DFT results

Calculations on C1b MnAuSb with GGA-PBEsol yield a lattice parameter a of 6.338 Å, a volumetric mass density of 9.748 g cm⁻³, a mean nearest-neighbour (NN) spacing of 2.744 Å and a mean separation ⟨d⟩ between gold and its 8 closest neighbors of 2.744 Å. Experimentally, it has a = 6.374 Å (diffraction).